Bi$_4$Se$_4$I$_3$Cl (space group Cm, #8)
functional: r2SCAN+D3(BJ)
formation energy: -0.65 eV per atom

ZrNbAlC (space group P-6m2, #187)
functional: HSE
remark: doubtful: it includes the strain energy of another functional's geometry
formation energy: -0.73 eV per atom

Ag$_3$TiF$_7$ (space group R3m, #160)
functional: PET-MAD-S 1.6 (machine-learned potential)
formation energy: -2.32 eV per atom

YbNi4Au (space group F-43m)
functional: MACE-MPA-0 (machine-learned potential)
formation energy: -0.29 eV per atom

ZrSn3S4Se4 (space group P3m1)
functional: HSE06+D3(BJ)
formation energy: -0.77 eV per atom

MgPdO$_3$ (space group R-3, #148)
functional: DFT-LDA
remark: doubtful: it includes the strain energy of another functional's geometry
formation energy: -1.79 eV per atom

CuPt$_2$Zn (space group I-4m2, #119)
functional: rev-vdW-DF2
formation energy: -0.25 eV per atom

Y$_3$PBi$_2$ (space group P-3m1, #164)
functional: r²SCAN
formation energy: -1.34 eV per atom

full-Heusler TiNi$_2$Sn
functional: PET-OMat-S (machine-learned potential)
formation energy: -0.45 eV per atom
measured: formation enthalpy -187 kJ/mol (298 K, direct reaction calorimetry)

RbNaTl$_2$BrCl$_3$ (space group Pm, #6)
functional: r²SCAN
formation energy: -1.60 eV per atom

RhPtCu$_4$ (space group P4/mmm, #123)
functional: BEEF-vdW
formation energy: -0.02 eV per atom

AuCuIn$_2$Te$_4$ (space group I-42m, #121)
functional: PET-OMat-S (machine-learned potential)
formation energy: -0.27 eV per atom

NaHTe (space group C2, #5)
functional: GGA-PBEsol
formation energy: -0.34 eV per atom

MgY$_2$HfO$_6$ (space group R3, #146)
functional: HSE
formation energy: -3.48 eV per atom

Sn$_2$PbSiO$_8$ (space group Cmm2, #35)
functional: GGA-PBEsol
formation energy: -1.69 eV per atom

CuGa3P2Se2 (space group P-4m2)
functional: r2SCAN+rVV10
formation energy: -0.53 eV per atom

ReWCr$_{10}$ (space group C2/m, #12)
functional: optB88-vdW
remark: doubtful: it includes the strain energy of another functional's geometry
formation energy: 0.09 eV per atom

SiC$_2$O$_4$ (space group C2/c, #15)
functional: r2SCAN+rVV10
formation energy: -1.17 eV per atom

MgCdZnTe$_2$Se (space group C2, #5)
functional: r2SCAN+SOC
formation energy: -0.79 eV per atom

MgZnSn (space group P6$_3$/mmc, #194)
functional: GGA-PBEsol
formation energy: -0.06 eV per atom

InGa$_2$AlSb$_4$ (space group C2/m, #12)
functional: HSE
formation energy: 0.05 eV per atom

RhAl$_3$ (space group Pm-3n, #223)
functional: GGA-PBEsol
formation energy: -0.59 eV per atom

Ru$_2$Rh$_3$Al$_5$ (space group P4/mmm, #123)
functional: vdW-DF3-opt2
remark: doubtful: it includes the strain energy of another functional's geometry
formation energy: -0.93 eV per atom

Ca$_2$SrI$_6$ (space group P-62m, #189)
functional: WC
formation energy: -1.76 eV per atom

CrFeB$_2$ (space group Amm2, #38)
functional: GGA-PBEsol
formation energy: -0.49 eV per atom

YRuPdSi$_2$ (space group I-4m2, #119)
functional: optB88-vdW
remark: doubtful: it includes the strain energy of another functional's geometry
formation energy: -0.86 eV per atom

ScAgPdIn (space group F-43m, #216)
functional: r2SCAN+rVV10
formation energy: -0.62 eV per atom

YCuZn (space group C2/m)
functional: vdW-DF2
formation energy: -0.38 eV per atom

NaPbSb (space group P6$_3$mc, #186)
functional: AM05
formation energy: -0.17 eV per atom

PtRhAl$_2$ (space group I-4m2, #119)
functional: r²SCAN
formation energy: -0.91 eV per atom

Ba$_2$Cd$_2$Au$_4$ZnCu (space group C222, #21)
functional: DFT-LDA
remark: doubtful: it includes the strain energy of another functional's geometry
formation energy: -0.38 eV per atom

ZrV$_3$ (space group Fm-3m, #225)
functional: PET-MAD-S 1.6 (machine-learned potential)
formation energy: 0.23 eV per atom